[HSE06 hybrid DFT] LaSnO in P4/nmm: mean density of states in a window of roughly ±0.2 eV centred on EF = 0.184 states/eV per atom
[SCAN] epsilon carbide (Fe3C): mean density of states in a window of roughly ±0.2 eV centred on EF = 0.513 states/eV per atom, spin polarization around the Fermi energy = -25.02 %, largest local spin magnetic moment μ_spin = 2.331 μ_B
[M06-SX] tetradymite Bi2Te2S, +6.75% [1-100]/[0001] shear strain: calculated band gap Eg = 0.8 eV; vs expt.: unstrained Bi2Te2S (R-3m): band gap 0.22 eV (polycrystal, from the Seebeck coefficient against temperature)
[r2SCAN meta-GGA] VAu in Pm-3m (remark: doubtful: two programs disagree under PBEsol): E − E(P21/m) = 15.64 meV per atom
[r2SCAN meta-GGA] Rh4PtSi2 in R-3m: heat of formation = -0.5 eV/atom
[r2SCAN meta-GGA] BaMgAu in P-62m, uniaxial [11-20] strain of +3%, laterally clamped: average nearest-neighbor distance = 3.058 angstrom, shortest Mg–neighbor distance in the first coordination shell = 2.829 angstrom, maximum first-shell bond length around magnesium = 3.685 angstrom
[DD-RSH-CAM+SOC] Sb2Se2Te in R-3m: calculated minimum direct band gap = 0.524 eV
[PET-OMat-S (machine-learned potential)] PdNi2AuIn2 in Cmmm: Voigt–Reuss–Hill shear modulus = 34.78 GPa, VRH Young's modulus = 93.99 GPa, Poisson's ratio (Voigt–Reuss–Hill average) = 0.351, longitudinal wave velocity of the polycrystalline aggregate = 3.930 km/s, speed of sound (shear waves, polycrystal) = 1.881 km/s, θD^el = 238.9 K